Computed values

formula  symmetry  case  functional  average volume per atom [Å³ per atom]  experiment
Pb2SSe  I41/amd  at 3 GPa  r²SCAN+rVV10  26.3  -
φ-In₂Ag  I4/mcm, #140  -  r²SCAN+D4+SOC  22.1  volume 22.17 Å³/atom (diffraction)